Computed values

Compound & Space group & System & measured & Functional & Result \\
\hline
hexagonal BaNaAs & P-62m & - & - & AFQMC on cohesion (against r²SCAN+rVV10) & correction by AFQMC to the cohesive energy -0.23 eV per atom \\
delafossite copper aluminum oxide & R-3m & - & volume 10.04 Å³/atom (diffraction) & r²SCAN+rVV10 & volume 9.8 Å³/atom \\
rhombohedral Zr$_{2}$U$_{2}$C$_{3}$N & R-3m & - & - & DFT-r2SCAN & energy of formation -0.94 eV/atom \\
tetragonal Cu$_{2}$Mo$_{3}$Nb$_{7}$Ti$_{6}$ & P4mm & compare: mixture & - & DFT-PBEsol & volume in PBEsol 15.99 Å³ per atom; formation energy in PBEsol -0.049 eV per atom \\
orthorhombic IrNiNb & Pmmn & - & - & DFT-r2SCAN & volume 14.2 Å³/atom \\
zinc-blende GaSb & F-43m & - & - & HSEsol & volume 28.1 Å³/atom \\
trigonal Zr$_{2}$NBr$_{2}$ & P-3m1 & - & - & r²SCAN+rVV10 & density 6.04 g/cm³; energy above competing phases 18 meV/atom; cohesive energy 5.64 eV/atom; states at Fermi level 0.27 per eV per atom \\
monoclinic EuPSe$_{3}$ & P2$_{1}$/c & - & - & DFT-r2SCAN & energy of formation -1.11 eV/atom \\
cubic Sr$_{3}$AsCl$_{3}$ & Pm-3m & - & - & HSEsol & net moment 0.00 μB/atom \\
monoclinic PtSi$_{2}$As$_{2}$ & C2 & - & - & r²SCAN+rVV10 & net moment 0.00 μB/atom \\
Fe10Zn3Al3C2 & Pmm2 & - & - & DFT-PBE & largest atomic moment 2.33 μB; magnetisation 0.79 T; size of the spin polarisation at Fermi level 60 %; lead of parallel spins over the best other order 21 meV per magnetic atom \\
KCo4S4 & Cmmm & - & - & DFT-HSE06 & band gap by HSE06 0.94 eV \\